Calculated properties

Formula  Symmetry  Case  experiment  Functional  Remark  CBM depth below vacuum [eV]
orthorhombic Sc2InAl2N5  Imm2, No. 44  (010) face, 4.4 Å film  -  hybrid DFT (HSE06)  -  1.95
orthorhombic SrCa3Ge2  Pmc21, No. 26  (110) face, 12.8 Å film  -  optPBE-vdW  -  2.53
trigonal Pb2CdI6  P-31m, No. 162  atomically thin sheet, 2 layers  -  r²SCAN+D3(BJ)  -  3.71
AgInP2Se6  P-31c  sheet, 4 layers  -  r²SCAN+D3(BJ)  -  4.57
orthorhombic AgCoF4  Cmmm, No. 65  (010) face, 14.5 Å film  -  r²SCAN+rVV10  not the ground state  6.80
CdI2-type SiS2  -  atomically thin sheet, 3 layers  -  HSE06+D3  -  4.75
monoclinic CsZnBr3  C2/m, No. 12  (001) face, 11.6 Å film  -  DFT (r2SCAN)  -  1.95
Li2S  P63/mmc  (11-20) surface, 9.7 Å film  -  HSE06@PBE  -  1.57
tetragonal GaAl4Sb5  I-4m2, No. 119  (100) face, 4.4 Å film  -  TASK  -  3.22
monoclinic HfO2  C2/m, No. 12  (001) face, 8.1 Å film  HfO2 (phase not stated): electron affinity = 2.5 eV  TM  -  3.83
ε-InSe  -  atomically thin sheet, 2 layers  InSe (layered, R3m): electron affinity = 4.45 eV (few layers)  rev-vdW-DF2  -  4.93
BeZnTe2  -  (010) surface slab, about 8 Å thick ({11-20} on the underlying hexagonal axes)  -  HISS  -  2.86